Calculated properties

Task: estimate the rev-vdW-DF2 result for SnPbAsF (Amm2, #38).
Answer: density of states within about 0.2 eV of the Fermi level 0.355 states/eV per atom and mean Fermi velocity 5.204 10⁵ m/s

Q: What does DFT-PBE give for perovskite potassium trifluoromagnesate (+2% biaxial strain parallel to (001))?
A: The mean electronic relative permittivity is 2.058, the long-wavelength refractive index (mean over directions) is 1.434 and the birefringence (extraordinary less ordinary index) is -0.004.
Experimentally, unstrained KMgF3 (Pm-3m) has an electronic permittivity of 1.85 (single crystal, infrared reflectivity at room temperature) and a refractive index of 1.404 (at 632.8 nm).

Q: What does DFT-r2SCAN give for stishovite (silicon(IV) oxide) (remark: doubtful: it includes the strain energy of another functional's geometry)?
A: The formation energy is -2.88 eV per atom.
When SiO2 (P42/mnm) is measured, the formation enthalpy is -874.4 kJ/mol (stishovite, 298 K).

Q: What does PBE+D3 give for rock-salt zinc monosulfide (Fm-3m, #225)?
A: The formation energy is -0.62 eV per atom.
When ZnS (phase not stated) is measured, the formation enthalpy is -202.9 kJ/mol (298 K).

Task: estimate the PBE+D3(BJ) result for 1T-SnSe2 (P-3m1) (at 8 GPa).
Answer: theoretical band gap 0.00 eV
Measurements on SnSe2 (1T layered hexagonal (trigonal), P-3m1) at ambient pressure find a band gap of 1.0 eV (optical absorption).

Task: estimate the SCAN result for PdPtCs₄F₁₂ (R-3m, #166).
Answer: theoretical band gap 2.18 eV

Q: What does LAK give for 3C-metallic silver (P = 1.5 GPa)?
A: The volume is 19.0 Å³ per atom.
Experiment gives Ag (Fm-3m) at ambient pressure a volume of 17.06 Å³/atom (diffraction).

Task: estimate the DFT-PBE result for CoPd (P4/mmm) (spins alternating (110) planes).
Answer: density of states within about 0.4 eV of the Fermi level 2.155 states/eV per atom, largest spin moment on one atom 1.490 μB and energy relative to the ferromagnetic start 319.6 meV per Co atom
When CoPd (phase not stated) is measured, the ordered moment is 2 μB (for Co, neutron diffraction).

Q: What does DFT-PBEsol give for ZnPb₂Se₃ (P3m1, #156)?
A: The theoretical band gap is 0.57 eV.

Q: What does DFT-PBEsol give for Al₂GaInSe₆ (P-3m1, #164)?
A: The bulk modulus is 43 GPa.

Task: estimate the DFT-PBE result for Sc₂YN₃ (P-3m1, #164) (under uniaxial strain of +1% in the [0001] direction).
Answer: lattice constant a 3.285 Å, lattice constant c 8.132 Å, density 4.827 g/cm³, mean distance to the nearest neighbour 2.316 Å, shortest distance from Y to its first shell of neighbours 2.394 Å and longest distance from Y to its first shell of neighbours 2.394 Å

Q: What does rev-vdW-DF2 give for MoSnTe4 (P2/m)?
A: The volume is 28.7 Å³ per atom.

Task: estimate the DFT-PBEsol result for Al₃PAs₂ (Imm2, #44) (under uniaxial strain of -2% in the [010] direction).
Answer: volume 21.8 Å³ per atom

Q: What does DFT-PBE give for Tl2Ba2CuO6 (I4/mmm)?
A: The lattice constant a is 3.909 Å, the lattice constant c is 23.86 Å, the density is 7.678 g/cm³ and the mean distance to the nearest neighbour is 2.145 Å.
In experiments on Tl2Ba2CuO6 (I4/mmm), a = 3.866, c = 23.225 Å and the density is 8.06 g/cm³.

Task: estimate the rev-vdW-DF2 result for Zn3GeO4 (R3m) (remark: doubtful: the gap is so narrow that the bands may be inverted).
Answer: mean electron effective mass 0.16 electron masses

Q: What does DFT (LDA) give for MoTiS₃Se (P3m1, #156) (+0.75% biaxial strain parallel to (0001))?
A: The density of states within about 0.4 eV of the Fermi level is 0.300 states/eV per atom.

Q: What does PW91 give for W₂GeSi₃ (Amm2, #38) (biaxially strained by +1.6% in the (001) plane, cell otherwise fixed)?
A: The theoretical band gap is 0.00 eV.

Q: What does DFT-PBE give for Ga₅CoY (P4/mmm, #123) (remark: without LO-TO splitting)?
A: The highest zone-center phonon frequency is 245 cm⁻¹.

Q: What does DFT-r2SCAN give for cubic yttrium sesquioxide (remark: doubtful: it includes the strain energy of another functional's geometry)?
A: The formation energy is -3.94 eV per atom.
Measurements on it find a formation enthalpy of -1908.5 kJ/mol, or -3.9561 eV/atom.

Task: estimate the MACE-MPA-0 (machine-learned potential) result for GaAlNAs (P3m1) (+1.2% uniaxial strain along [11-20]).
Answer: energy relative to the unstrained cell 0.724 meV/atom and uniaxial stress, positive in tension 1.211 GPa

Task: estimate the DFT-PBEsol result for GeSi3 (P2/m).
Answer: lowest optical phonon at the zone centre (negative if imaginary) 69.18 cm⁻¹

Q: What does vdW-DF-cx give for NiCo₂Ru₃ (P-3m1, #164) (in the Fe₃Co₂Ni lattice)?
A: The density of states within about 0.2 eV of the Fermi level is 1.310 states/eV per atom, the spin polarisation near the Fermi level is -1.14 % and the largest spin moment on one atom is 0.836 μB.

Q: What does DFT-PBE give for Cd₃SeTe₂ (P-3m1, #164) (P = 1 GPa)?
A: The density of states within about 0.2 eV of the Fermi level is 0.334 states/eV per atom.

Task: estimate the DFT-PBEsol result for Ni₈GeSi₃ (Imm2, #44) (P = 2 GPa).
Answer: lattice constant a 3.885 Å, lattice constant b 9.844 Å, lattice constant c 6.736 Å, density 8.076 g/cm³, mean distance to the nearest neighbour 2.305 Å and shortest distance from Ni to its first shell of neighbours 2.215 Å